crystal  symmetry  case  theory  result  measured
Sn$_2$OF$_5$  C2/m, no. 12  -  r2SCAN meta-GGA  mass density 5.05 g/cm^3; ΔE vs. competing phases -17 meV per atom; E$_{coh}$ 4.21 eV atom⁻¹  -
GaAlSb$_2$  R3m, no. 160  -  r²SCAN+rVV10  shear modulus G 33 GPa; Young's modulus E 83.6 GPa  -
MoMnAs$_2$(102)  P2$_1$/m, no. 11  -  r2SCAN meta-GGA  work function Φ 4.86 eV  -
Ho$_2$GeCl$_2$(0001)  P$\bar{3}$m1, no. 164  -  r²SCAN+rVV10  specific surface energy 0.11 J m⁻²  -
Sr$_2$CdAs$_2$(011)  Cmc2$_1$, no. 36  -  r²SCAN+rVV10  specific surface energy 0.85 J m⁻²  -
MgAl$_2$Te$_4$  I$\bar{4}$, no. 82  -  the RPA on formation and cohesion (on r²SCAN's orbitals)  cohesive energy in the random-phase approximation 3.17 eV atom⁻¹; RPA formation energy -0.78 eV atom⁻¹  -
GaSiO$_3$  P$\bar{3}$1m, no. 162  -  r2SCAN meta-GGA  tensile strain at maximum stress 16 %; σ$_{ideal}$ (tension ∥ c) 20.22 GPa  -
SnS$_2$ (tin disulfide)  R$\bar{3}$m, no. 166  -  r²SCAN+rVV10  mass density 4.38 g/cm^3; ΔE vs. competing phases -86 meV per atom; E$_{coh}$ 3.73 eV atom⁻¹  SnS2 (P-3m1): cohesive energy 3.49 eV per atom (heats of formation); SnS2 (berndtite, P-3m1): density 4.5 g/cm³ (synthetic)
CdAlAsSe  R3m  -  HSE06 hybrid DFT  theoretical minimum direct band gap 1.95 eV  -
CdBeS$_2$  I$\bar{4}$2d, no. 122  -  G0W0 from HSE06  minimum direct energy gap E$_g$ from HSE06-based G₀W₀ 4.20 eV; minimum direct gap minus fundamental gap (G0W0 on HSE06) 0.00 eV  -
Hf2Co17  R-3m  (11-23) surface  r2SCAN meta-GGA  specific surface energy 2.46 J m⁻²  -
Sr$_2$CrO$_5$  C2/m, no. 12  -  r²SCAN+U  average volume per atom 16.1 A^3/atom  -
RhCu$_8$  I4/mmm, no. 139  -  GGA-PBEsol  average volume per atom 11.6 A^3/atom  -
BaNiN  Pnma, no. 62  -  r2SCAN meta-GGA  E$_f$ -0.59 eV atom⁻¹  -
kalsilite (KAlSiO$_4$)  P6$_3$, no. 173  -  diffusion Monte Carlo on cohesion (with LDA's fixed nodes, against r²SCAN)  DMC correction to the cohesive energy 0.01 eV atom⁻¹  -
BaPtGe  P2$_1$3, no. 198  -  r2SCAN meta-GGA  average volume per atom 26.1 A^3/atom  volume 25.59 Å³/atom (diffraction)
Y$_2$Mn$_2$O$_7$  Fd$\bar{3}$m, no. 227  -  HSE06 hybrid DFT  HSE06 Young's modulus 316 GPa; shear modulus G 126.1 GPa; K$_{HSE06}$ 213 GPa  -
TaAg$_3$  I4/mmm, no. 139  spin-restricted  r2SCAN meta-GGA  average volume per atom 17.1 A^3/atom  -
FeZrNbO$_6$  P4$_2$nm, no. 102  -  r²SCAN+U  mass density 5.29 g/cm^3; ΔE vs. competing phases 51 meV per atom  -
Y$_6$Ga$_2$N(311)  Fm$\bar{3}$m, no. 225  -  GGA-PBEsol  specific surface energy 1.29 J m⁻²  -
zinc-blende InP  F-43m  -  r²SCAN+rVV10  mass density 4.75 g/cm^3; ΔE vs. competing phases -251 meV per atom; E$_{coh}$ 3.45 eV atom⁻¹  density 4.8 g/cm³ (given as specific gravity), cohesive energy 159 kcal/mol, or 3.45 eV per atom (zincblende)
Ba$_2$ZnSb$_2$  Ibam, no. 72  -  HSEsol  theoretical minimum direct band gap 0.93 eV; bandgap calculated with spin–orbit coupling (SOC) 0.50 eV; mass density 5.56 g/cm^3; ΔE vs. competing phases -64 meV per atom  -
InTeS(110)  P2$_1$/c, no. 14  -  r²SCAN+rVV10  specific surface energy 0.32 J m⁻²  -
PbHfS$_3$  Pnma, no. 62  -  r2SCAN meta-GGA  mass density 6.59 g/cm^3; ΔE vs. competing phases -14 meV per atom; E$_{coh}$ 4.97 eV atom⁻¹  density 6.84 g/cm³ (orthorhombic, X-ray density)
In$_2$SnBi$_2$  C2/m, no. 12  -  r²SCAN+rVV10  E$_f$ 0.09 eV atom⁻¹  -
As$_4$S$_5$ (tetraarsenic pentasulfide)  P2$_1$/m, no. 11  scheme: MBD, parts: molecules  HSE06 without dispersion (on r²SCAN+rVV10's structures)  HSE06 lattice energy without dispersion correction 9.3 kJ mol⁻¹  -
BeAlSiO$_4$(OH)  P2$_1$/c, no. 14  -  r²SCAN+rVV10  average volume per atom 8.6 A^3/atom  volume 8.67 Å³/atom (diffraction)
KNbS$_2$(0001)  P6$_3$/mmc, no. 194  -  r²SCAN+rVV10  E$_{vac}$ − E$_{VBM}$ 2.15 eV  -
HfZrO$_4$ (HZO)  P2$_1$, no. 4  (111)-oriented surface  r2SCAN meta-GGA  specific surface energy 1.39 J m⁻²  -
AlSbO$_3$  R$\bar{3}$, no. 148  -  r2SCAN meta-GGA  average volume per atom 14.8 A^3/atom  -
CaMg$_2$As$_2$  P$\bar{3}$m1, no. 164  -  derived from r²SCAN and from AFQMC on cohesion (with the RPA's size correction)  E$_{coh}$/V (AFQMC) 0.1407 eV/Å³  -
olivine-type Mg$_2$SiSe$_4$  -  -  r2SCAN meta-GGA  mass density 3.97 g/cm^3; ΔE vs. competing phases -18 meV per atom; E$_{coh}$ 3.69 eV atom⁻¹  -